Computed values

| crystal | symmetry | theory | result | experiment |
|---|---|---|---|---|
| cubic LiRhO2 | Fd-3m | HSE06 | calculated minimum vertical gap between the valence and conduction bands 3.39 eV; calculated electronic band gap Eg with SOC included 3.40 eV | - |
| Gd2MoO6 | C2/c | r2SCAN+U | calculated minimum vertical gap between the valence and conduction bands 2.49 eV | band gap 3.28 eV (powder, absorption edge from reflection spectrum) |
| monoclinic AsSe2 | C2/m | HSE06 | calculated minimum vertical gap between the valence and conduction bands 1.20 eV | - |
| CsLa3O5 | Pnma | HSEsol | calculated minimum vertical gap between the valence and conduction bands 5.10 eV; calculated electronic band gap Eg with SOC included 4.97 eV; crystallographic density Dx 5.60 g/cm^3; decomposition energy (negative if stable) 59 meV/atom | - |
| monoclinic BaV3O8 | P21/m | r2SCAN+U | calculated minimum vertical gap between the valence and conduction bands 1.75 eV | - |
| cubic ordered Hg0.25Zn0.75Te | P-43m | HSE06 | calculated minimum vertical gap between the valence and conduction bands 1.59 eV; calculated electronic band gap Eg with SOC included 1.29 eV | - |
| α-BaZn2As2 | - | HSE06 | calculated minimum vertical gap between the valence and conduction bands 0.72 eV; calculated electronic band gap Eg with SOC included 0.65 eV | BaZn2As2 (tetragonal ThCr2Si2-type (beta), I4/mmm): band gap 0.23 eV (ceramic, four-probe dc conductivity) |
| perovskite InCrO3 | - | HSE06 | calculated minimum vertical gap between the valence and conduction bands 3.33 eV | - |